First-principles data

Q: What does HSE06 give for monoclinic PdThSe$_{2}$ (P2$_{1}$/c)?
A: The computed least direct gap is 1.21 eV and the computed band gap with spin-orbit coupling is 1.19 eV.

Task: estimate the r²SCAN+U result for triclinic Ni$_{3}$Si$_{4}$O$_{12}$ (P$\bar{1}$).
Answer: density 3.58 g/cm³ and energy above competing phases 21 meV/atom

Task: estimate the r2SCAN result for CuV2O6 (Pbcn).
Answer: largest atomic moment 0.66 μB, magnetisation 0.00 T and lead of parallel spins over the best other order -6 meV per magnetic atom
As measured, CuV2O6 (triclinic, P-1) has an ordered moment of 0.7 μB (for Cu, 0 K, powder neutron diffraction with NMR extrapolation).

Task: estimate the r2SCAN result for tetragonal Na$_{2}$ZnGeO$_{4}$ (I$\bar{4}$).
Answer: formation energy -1.88 eV/atom

Task: estimate the r2SCAN result for the orthorhombic RaSn$_{2}$O$_{5}$ (001) surface (Cmce) (remark: the crystal distorts in a learned potential).
Answer: semilocal electron affinity 3.46 eV and semilocal ionisation energy 5.62 eV

Q: What does r2SCAN give for tetragonal LiAlSnSiN$_{4}$ (I$\bar{4}$)?
A: The bulk modulus is 168 GPa.

Task: estimate the r2SCAN result for tetragonal LaGa$_{6}$ (I4/mmm).
Answer: density 6.67 g/cm³, energy above competing phases 112 meV/atom, cohesive energy 3.30 eV/atom and states at Fermi level 0.39 per eV per atom

Task: estimate the RPA, on RPBE's structures result for the trigonal Ta$_{2}$Au$_{2}$C (0001) surface (P$\bar{3}$m1) (sites: 2).
Answer: adsorption energy of CO in the RPA -0.51 eV